DFT results

Crystal & Symmetry & Functional & Result & measured \\
\hline
rubidium indium molybdate (RbInMo$_2$O$_8$) & P-3m1, no. 164 & AFQMC on the volume (with the RPA's size correction) & AFQMC equilibrium volume 18.52 Å³/atom; AFQMC volume correction -1.4 % & volume 18.62 Å³/atom (diffraction) \\
Cs3YF6 & I4/mmm & AFQMC on the volume (with the RPA's size correction) & AFQMC equilibrium volume 24.63 Å³/atom; AFQMC volume correction -2.6 % & volume 23.21 Å³/atom (diffraction) \\
bismuth(III) fluoride (BiF$_3$) & Pnma, no. 62 & AFQMC on the volume (with the RPA's size correction and r²SCAN's curve) & AFQMC equilibrium volume 13.73 Å³/atom & BiF3 (Fm-3m): volume 12.09 Å³/atom (295 K, diffraction) \\